DFT-HSE06 predicts that spinel ZnRh2O4 has a theoretical band gap of 2.92 eV. Experiment gives it a band gap of 2.1 eV (normal spinel, approximate; ligand-field gap).
r2SCAN+U+rVV10 gives VMoO5 (P4/n) a theoretical band gap of 1.81 eV. Measurements on it find a band gap of 1.6 eV (photoacoustic spectroscopy).
DFT-HSE06 predicts that alpha-SrCN2 has a theoretical band gap of 4.90 eV.
GW (G0W0@HSE06) predicts that ZrOS (P213) (start: HSE06) has a theoretical band gap of 4.05 eV.
DFT-HSE06 predicts that K2SrCdSb2 (Pmc21) has a theoretical band gap of 0.86 eV.
HSE06+D3 gives chalcopyrite AgAlTe2 a theoretical band gap of 2.31 eV. In experiments on AgAlTe2 (I-42d), the band gap is 2.27 eV (300 K, room-temperature measurement quoted from Tell et al.).
DFT-HSE06 gives CuGe2As3 (Cc) a theoretical band gap of 0.09 eV.
r2SCAN+rVV10 predicts that K2Ca3I8 (C2/m) has a theoretical band gap of 4.42 eV.
G0W0 with spin-orbit coupling gives GeSiO4 (P3121) a theoretical band gap of 8.18 eV.
DFT-HSE06 predicts that ordered Rb0.5Li0.5Cl (Cmcm) has a theoretical band gap of 6.61 eV.
r2SCANh gives Ca3Co2O7 (Cmc21) a theoretical band gap of 1.59 eV.
an optimally tuned hybrid with spin-orbit coupling gives Ag3AsSe4 (Pmn21) a theoretical band gap of 0.98 eV.
GW (G0W0@HSE06) gives BiInS3 (P21/m) a theoretical band gap of 2.17 eV. As measured, BiInS3 (Pnma) has a band gap of 1.3 eV (film, 500 nm, optical absorption).
DFT-HSE06 gives SiPN3 (P21) a theoretical band gap of 5.78 eV.
DFT-HSE06 predicts that TiGeO4 (P-421m) has a theoretical band gap of 3.26 eV.
DFT-r2SCAN predicts that Ta4Fe4Si7 (I4/mmm) has a theoretical band gap of 0.00 eV.
DFT-HSE06 predicts that BiInSe3 (P21/m) has a theoretical band gap of 1.35 eV. As measured, BiInSe3 (alloy, R-3m) has a band gap of 0.85 eV (film, optical).
GW (G0W0@r2SCAN) predicts that Ba2LuNbO6 (Fm-3m) has a theoretical band gap of 4.93 eV.
DFT-r2SCAN gives BiInS2 (Cmcm) a theoretical band gap of 0.00 eV.
evGW0 gives Ga2AlN3 (Imm2) a theoretical band gap of 4.37 eV. Experimentally, Ga2AlN3 (alloy, P63mc) has a band gap of 4.09 eV (film, photoluminescence peak).
DFT-HSE06 predicts that CuGaSeS (I212121) has a theoretical band gap of 1.74 eV. When CuGaSeS (I-42d) is measured, the optical gap is 1.92 eV (temperature not clearly stated, probably 77 K, absorption).
G0W0 with spin-orbit coupling predicts that AsPO4 (Pnma) has a theoretical band gap of 7.98 eV.
DFT-HSE06 predicts that GdV2O4 (I41/amd) has a theoretical band gap of 1.56 eV.
GW (G0W0@r2SCAN) predicts that CdGaSbTe (R3m) (start: r²SCAN) has a theoretical band gap of 0.73 eV.
DFT-HSE06 gives laurite (RuS2) a theoretical band gap of 1.73 eV. As measured, it has a band gap of 1.3 eV (pyrite, indirect, approximate, optical absorption).
DFT-r2SCAN gives U2N2S (P-3m1) a theoretical band gap of 0.00 eV.
DFT-HSE06 predicts that Sc2OTe2 (C2/m) has a theoretical band gap of 1.14 eV.
DFT-r2SCAN predicts that CaRh3Ga2 (P6/mmm) has a theoretical band gap of 0.00 eV.
DFT-HSE06 gives K3Fe2Se4 (Pnma) a theoretical band gap of 2.42 eV.
DFT-HSE06 gives cubic double perovskite Rb2NaBiF6 a theoretical band gap of 6.41 eV.
r2SCAN+rVV10 gives Zn2(BO3)(OH) (P21) a theoretical band gap of 3.56 eV. Measurements on it find a band gap of 5.33 eV (powder, 295 K, diffuse reflectance).
DFT-HSE06 gives Ba2HOI (P3m1) a theoretical band gap of 4.50 eV.